HSE06@PBE gives rhombohedral BiAlO3 in R3m, rhombohedral a calculated band gap of 4.00 eV.
PBE predicts that hexagonal SnGe in P6_3mc, hexagonal ((11-20) biaxial strain, ε = +2.4%) has an energy relative to the unstrained cell of 10.35 meV/atom and a mean in-plane stress, positive in tension of 2.214 GPa.
PBE predicts that SnSi7Ge8 in P-4m2 (at 4 GPa) has a volume of 21.8 Å³/atom.
PBE gives trigonal PbTi2SiO8 in P3m1, trigonal (remark: doubtful: it includes the strain energy of another functional's geometry) a formation energy of -2.28 eV/atom.
r2SCAN predicts that trigonal NiAl2 in P-3m1, trigonal ((0001) biaxial strain, ε = +1%) has a density of states within about 0.2 eV of the Fermi level of 0.397 states/eV per atom, an energy relative to the unstrained cell of 2.281 meV/atom and a mean in-plane stress, positive in tension of 2.742 GPa.
PBE gives orthorhombic MgZnO2 in Pmn2_1, orthorhombic a formation energy of -2.02 eV/atom.
PBEsol gives Cd2SSe in R3m (-3% biaxial strain in the (0001) plane) a calculated band gap of 0.50 eV.
PBEsol gives anatase titanium dioxide in I4_1/amd, tetragonal (remark: without LO-TO splitting) a highest zone-center phonon of 622 cm-1. In the lab, it shows a highest zone-centre phonon of 639 cm⁻¹ (anatase, powder, Raman).